DFT results

In experiments on PbNb2O6 (phase not stated), the density is 6.6 g/cm³ (298 K). At the DFT (PBEsol) level, trigonal PbNb$_2$O$_6$ (P$\bar{3}$1m, #162) shows a density of 6.328 g/cm³, a mean distance to the nearest neighbour of 2.047 Å, a lattice constant a of 5.304 Å, a lattice constant c of 5.266 Å and a mean distance from the Nb site to its 6 nearest neighbours of 1.985 Å.

When Zr (P6/mmm) is measured, the density is 6.59 g/cm³ (ω) and a = 5.036, c = 3.109 Å (ω, 298 K, metastable, retained after high pressure). At the DFT (PBEsol) level, omega-Zr (P6/mmm, #191) shows a density of 6.827 g/cm³, a mean distance to the nearest neighbour of 2.950 Å, a lattice constant a of 4.969 Å, a lattice constant c of 3.113 Å and a mean distance from the Zr site to its first shell of neighbours of 3.173 Å.

At the DFT (PBEsol) level, tetragonal TaHfN (P4/nmm, #129) shows a density of 14.59 g/cm³, a mean distance to the nearest neighbour of 2.190 Å, a lattice constant a of 3.085 Å, a lattice constant c of 8.932 Å and a mean distance from the Hf site to its first shell of neighbours of 2.210 Å.

Measurements on CaCd2As2 (P-3m1) find a density of 5.74 g/cm³ (CaAl2Si2 type, X-ray density, X-ray diffraction) and a = 4.391, c = 7.184 Å. According to DFT (PBEsol), CaCd2As2 (P-3m1) has a density of 5.857 g/cm³, a mean distance to the nearest neighbour of 2.761 Å, a lattice constant a of 4.378 Å, a lattice constant c of 7.085 Å and a mean distance from the As site to its 7 nearest neighbours of 2.855 Å.

According to DFT (PBEsol), orthorhombic Sc$_2$GaN$_3$ (Immm, #71) has a density of 5.247 g/cm³, a mean distance to the nearest neighbour of 2.168 Å, a lattice constant a of 3.108 Å, a lattice constant b of 4.459 Å, a lattice constant c of 9.210 Å and a mean distance from the Ga site to its 6 nearest neighbours of 2.181 Å.

At the DFT (PBEsol) level, tetragonal CdZn$_2$SSe$_2$ (I$\bar{4}$m2, #119) shows a density of 5.198 g/cm³, a mean distance to the nearest neighbour of 2.428 Å, a lattice constant a of 4.006 Å, a lattice constant c of 17.25 Å and a mean distance from the Cd site to its 4 nearest neighbours of 2.609 Å.

When Li (Fm-3m) is measured, the density is 0.5445 g/cm³ (ccp, 78 K) and a = 4.41 Å (A1, produced by deformation at low temperature). According to DFT (PBEsol), face-centered cubic Li has a density of 0.571 g/cm³, a mean distance to the nearest neighbour of 3.056 Å, a lattice constant a of 4.321 Å and a mean distance from the Li site to its 12 nearest neighbours of 3.056 Å.

At the DFT (PBEsol) level, BaPd (Cmcm) shows a density of 7.010 g/cm³, a mean distance to the nearest neighbour of 3.020 Å, a lattice constant b of 11.55 Å, a lattice constant c of 4.595 Å and a mean distance from the Ba site to its 7 nearest neighbours of 3.275 Å.

Experimentally, unstrained AlP (F-43m) has a density of 2.42 g/cm³. At the DFT (PBEsol) level, cubic AlP (under biaxial strain of +0.8% in the (110) plane) shows a density of 2.325 g/cm³, a mean distance to the nearest neighbour of 2.374 Å, a shortest distance from P to its first shell of neighbours of 2.374 Å, a longest distance from P to its first shell of neighbours of 2.382 Å and a strain normal to the (110) plane of -0.511 %.

At the DFT (PBEsol) level, cubic BaCd$_3$F$_8$ (Pm$\bar{3}$m, #221) shows a density of 5.973 g/cm³, a mean distance to the nearest neighbour of 2.392 Å, a lattice constant a of 5.585 Å, a mean distance from Cd to its 8 nearest neighbours of 2.377 Å and a mean distance from Ba to its 8 nearest neighbours of 2.552 Å.

In experiments on MgSiO3 (high clinoenstatite (triclinic)), the density is 3.075 g/cm³ (298 K). At the r2SCAN meta-GGA level, rhombohedral MgSiO$_3$ (R$\bar{3}$c, #167) shows a density of 3.196 g/cm³, a mean distance to the nearest neighbour of 1.682 Å, a lattice constant a of 4.982 Å, a lattice constant c of 14.56 Å and a mean distance from the Si site to its 3 nearest neighbours of 1.580 Å.

When TaC (Fm-3m) is measured, the density is 14.3 g/cm³ (298 K) and a = 4.451 Å (B1). At the DFT (PBEsol) level, B1 TaC shows a density of 14.65 g/cm³, a mean distance to the nearest neighbour of 2.220 Å, a lattice constant a of 4.440 Å and a mean distance from Ta to its 6 nearest neighbours of 2.220 Å.

As measured, YSi2 (α) has a density of 4.52 g/cm³ (X-ray). According to r2SCAN meta-GGA, tetragonal YSi$_2$ (I4/mmm, #139) has a density of 3.644 g/cm³, a mean distance to the nearest neighbour of 2.422 Å, a lattice constant a of 4.093 Å, a lattice constant c of 7.892 Å and a mean distance from the Si site to its first shell of neighbours of 2.213 Å.

According to r2SCAN meta-GGA, LaAuGa (P63/mmc) has a density of 9.437 g/cm³, a mean distance to the nearest neighbour of 2.869 Å, a lattice constant a of 4.603 Å, a lattice constant c of 7.779 Å and a mean distance from the Ga site to its 3 nearest neighbours of 2.657 Å.

When unstrained BN (cubic, zincblende, F-43m) is measured, the density is 3.48 g/cm³ (theoretical density). According to DFT (PBEsol), zincblende BN (under biaxial strain of +1% in the (110) plane) has a density of 3.449 g/cm³, a mean distance to the nearest neighbour of 1.566 Å, a shortest distance from B to its first shell of neighbours of 1.566 Å, a longest distance from B to its first shell of neighbours of 1.577 Å and a strain normal to the (110) plane of -0.218 %.

Experiment gives unstrained NbC (face-centred cubic, Fm-3m) a density of 7.82 g/cm³. At the DFT (PBEsol) level, rock-salt NbC (Fm-3m) (+1% biaxial strain in the (001) plane) shows a density of 7.778 g/cm³, a mean distance to the nearest neighbour of 2.218 Å, a shortest distance from Nb to its first shell of neighbours of 2.218 Å, a longest distance from Nb to its first shell of neighbours of 2.247 Å and a strain normal to the (001) plane of -0.315 %.

At the r2SCAN meta-GGA level, hexagonal ordered Ta$_{0.5}$Nb$_{0.5}$C (P$\bar{6}$m2, #187) shows a density of 9.440 g/cm³, a mean distance to the nearest neighbour of 2.133 Å, a lattice constant a of 3.695 Å, a lattice constant c of 4.432 Å and a mean distance from the Nb site to its 4 nearest neighbours of 2.154 Å.

Experimentally, unstrained SrTe (rock-salt, Fm-3m) has a density of 4.83 g/cm³. According to DFT (PBEsol), NaCl-type SrTe (under biaxial strain of -0.8% in the (001) plane) has a density of 5.010 g/cm³, a mean distance to the nearest neighbour of 3.281 Å, a shortest distance from Te to its first shell of neighbours of 3.281 Å, a longest distance from Te to its first shell of neighbours of 3.314 Å and a strain normal to the (001) plane of 0.193 %.

At the DFT (PBEsol) level, half-Heusler HfPtGe (F-43m) (+2% biaxial strain in the (110) plane) shows a density of 12.70 g/cm³, a mean distance to the nearest neighbour of 2.645 Å, a shortest distance from Hf to its first shell of neighbours of 2.653 Å, a longest distance from Hf to its first shell of neighbours of 2.681 Å and a strain normal to the (110) plane of -1.758 %.

In experiments on LaGa2 (P6/mmm), a = 4.32, c = 4.4 Å (AlB2 type). According to r2SCAN meta-GGA, hexagonal LaGa$_2$ (P6/mmm, #191) has a density of 6.441 g/cm³, a mean distance to the nearest neighbour of 2.768 Å, a lattice constant a of 4.294 Å, a lattice constant c of 4.494 Å and a mean distance from the Ga site to its 3 nearest neighbours of 2.479 Å.

At the DFT (PBEsol) level, tetragonal Fe$_2$ZrSi$_2$ (I4/mmm, #139) shows a density of 6.410 g/cm³, a mean distance to the nearest neighbour of 2.359 Å, a lattice constant a of 3.807 Å, a lattice constant c of 9.262 Å and a mean distance from the Fe site to its 4 nearest neighbours of 2.213 Å.

At the DFT (PBEsol) level, tetragonal ordered Hf$_{0.5}$Ti$_{0.5}$N (P4/nmm, #129) (SL with (m, n) = (2, 2)) shows a density of 10.06 g/cm³, a mean distance to the nearest neighbour of 2.097 Å, a lattice constant a of 3.102 Å, a lattice constant c of 8.732 Å, a mean distance from Hf to its 6 nearest neighbours of 2.204 Å and a mean distance from Ti to its 6 nearest neighbours of 2.177 Å.

Measurements on MgAgAs (F-43m) find a = 6.2 Å (MgAgAs type (half-Heusler)). At the DFT (PBEsol) level, MgAgAs (F-43m) shows a density of 5.779 g/cm³, a mean distance to the nearest neighbour of 2.684 Å, a lattice constant a of 6.197 Å and a mean distance from the As site to its 4 nearest neighbours of 2.684 Å.

According to DFT (PBEsol), Cr3Mo (Fm-3m) has a density of 8.546 g/cm³, a mean distance to the nearest neighbour of 2.514 Å, a lattice constant a of 5.807 Å, a mean distance from Cr to its 8 nearest neighbours of 2.514 Å and a mean distance from Mo to its 8 nearest neighbours of 2.514 Å.